First-principles data

We ran DFT-r2SCAN on TbPtSi [Pnma, #62] and found that its average volume per atom is 19 Å³/atom. In the lab, it shows a volume of 18.48 Å³/atom (diffraction).
When HoGa2 [P6/mmm, #191] is calculated with DFT-r2SCAN, the average volume per atom is 20 Å³/atom. Experimentally, it has a volume of 20.51 Å³/atom (diffraction).
We ran DFT-r2SCAN on Fe5ZnAl2 [I4/mmm] and found that its average volume per atom is 12 Å³/atom.
We ran DFT-r2SCAN on Li3DyP2 [P-3m1, #164] and found that its average volume per atom is 16 Å³/atom.
When Na3Y3TeS8 [R-3m, #166] is calculated with DFT-r2SCAN, the average volume per atom is 24 Å³/atom.
When InPuO4(OH)2 [P-1, #2] is calculated with DFT-r2SCAN, the average volume per atom is 12 Å³/atom.
We ran r2SCAN+U+rVV10 on LiMnBr3 [P21/m, #11] and found that its average volume per atom is 25 Å³/atom.
We ran DFT-r2SCAN on K5Co2O4 [P-1, #2] and found that its average volume per atom is 20 Å³/atom.